DFT results

Q: What does HSE give for cubic CaZrF6 [Fm-3m]?
A: The lattice constant a is 8.547 Å, the density is 2.610 g/cm³ and the mean distance to the nearest neighbour is 2.041 Å.
In experiments on CaZrF6 (Fm-3m), a = 8.463 Å (295 K, laboratory powder X-ray diffraction).

Q: What does r²SCAN give for NiAg5 [Cmmm]?
A: The lattice constant a is 4.054 Å, the lattice constant b is 11.94 Å, the lattice constant c is 3.992 Å, the density is 10.28 g/cm³, the mean distance to the nearest neighbour is 2.776 Å and the shortest distance from Ag to its first shell of neighbours is 2.771 Å.

Q: What does r²SCAN give for KYS2 [R-3m]?
A: The lattice constant a is 4.043 Å, the lattice constant c is 21.95 Å, the density is 3.081 g/cm³, the mean distance to the nearest neighbour is 2.872 Å, the shortest distance from K to its first shell of neighbours is 3.189 Å and the longest distance from K to its first shell of neighbours is 3.189 Å.
Measurements on it find a = 4.022, c = 21.85 Å (α-NaFeO2 type).

Q: What does r²SCAN give for GeSi2 [P3m1] (-1.2% uniaxial strain along [0001])?
A: The lattice constant a is 3.903 Å, the lattice constant c is 9.422 Å, the density is 3.442 g/cm³, the mean distance to the nearest neighbour is 2.365 Å, the shortest distance from Si to its first shell of neighbours is 2.335 Å and the longest distance from Si to its first shell of neighbours is 2.388 Å.

Q: What does rVV10 give for HfSnSe2Te2 [C2/m] (+1% biaxial strain in the (100) plane)?
A: The lattice constant a is 14.35 Å, the lattice constant b is 3.970 Å, the lattice constant c is 7.382 Å, the density is 6.501 g/cm³, the mean distance to the nearest neighbour is 2.848 Å and the shortest distance from Sn to its first shell of neighbours is 2.940 Å.

Q: What does r²SCAN give for Ta2O5 [Pmmn] (under biaxial strain of -2% in the (001) plane)?
A: The lattice constant a is 3.760 Å, the lattice constant b is 12.74 Å, the lattice constant c is 3.930 Å, the density is 7.793 g/cm³, the mean distance to the nearest neighbour is 1.865 Å and the shortest distance from O to its first shell of neighbours is 1.817 Å.
Measurements on unstrained Ta2O5 (phase not stated) find a density of 8.2 g/cm³ (printed as specific gravity).

Task: estimate the r²SCAN result for Ba2PtSe [P4/mmm].
Answer: lattice constant a 4.617 Å, lattice constant c 6.525 Å, density 6.551 g/cm³ and mean distance to the nearest neighbour 3.263 Å

Q: What does r2SCAN+D3(BJ) give for BeTe [P-3m1]?
A: The lattice constant a is 3.943 Å, the lattice constant c is 6.967 Å, the density is 4.837 g/cm³ and the mean distance to the nearest neighbour is 2.450 Å.
Experimentally, BeTe (zincblende, F-43m) has a density of 5.09 g/cm³ (calculated density).

Q: What does r²SCAN give for MgZn3S2Se2 [R3m] (uniaxially strained by +1% along [0001])?
A: The lattice constant a is 3.936 Å, the lattice constant c is 39.38 Å, the density is 4.172 g/cm³, the mean distance to the nearest neighbour is 2.407 Å, the shortest distance from S to its first shell of neighbours is 2.342 Å and the longest distance from S to its first shell of neighbours is 2.466 Å.

Q: What does r²SCAN give for CaPdAuAg [I-4m2]?
A: The lattice constant a is 4.236 Å, the lattice constant c is 8.344 Å, the density is 10.01 g/cm³ and the mean distance to the nearest neighbour is 2.973 Å.

Q: What does r²SCAN give for LaPtAs [P63/mmc]?
A: The lattice constant a is 4.368 Å, the lattice constant c is 8.198 Å, the density is 10.03 g/cm³ and the mean distance to the nearest neighbour is 2.764 Å.

Task: estimate the r²SCAN result for Sc4NiCu3 [P4/mmm].
Answer: lattice constant a 3.215 Å, lattice constant c 12.85 Å, density 5.364 g/cm³ and mean distance to the nearest neighbour 2.775 Å

Q: What does r²SCAN give for VRu2Zn [P4/mmm]?
A: The lattice constant a is 2.988 Å, the lattice constant c is 5.956 Å, the density is 9.941 g/cm³, the mean distance to the nearest neighbour is 2.572 Å, the shortest distance from Zn to its first shell of neighbours is 2.612 Å and the longest distance from Zn to its first shell of neighbours is 2.612 Å.

Task: estimate the r²SCAN result for CaAl2C2 [P-3m1] (under an applied pressure of 8 GPa).
Answer: lattice constant a 3.404 Å, lattice constant c 6.123 Å, density 3.190 g/cm³, mean distance to the nearest neighbour 2.145 Å, shortest distance from C to its first shell of neighbours 2.022 Å and longest distance from C to its first shell of neighbours 2.133 Å

Task: estimate the r²SCAN result for YRhC2 [Amm2] (uniaxially strained by -2% along [010]).
Answer: lattice constant a 3.534 Å, lattice constant b 4.572 Å, lattice constant c 6.580 Å, density 6.742 g/cm³, mean distance to the nearest neighbour 1.854 Å and shortest distance from Rh to its first shell of neighbours 2.054 Å

Task: estimate the HSE result for KLi2F3 [Immm] (-0.8% biaxial strain in the (010) plane).
Answer: lattice constant a 3.446 Å, lattice constant b 4.085 Å, lattice constant c 9.838 Å, density 2.638 g/cm³, mean distance to the nearest neighbour 2.026 Å and shortest distance from K to its first shell of neighbours 2.672 Å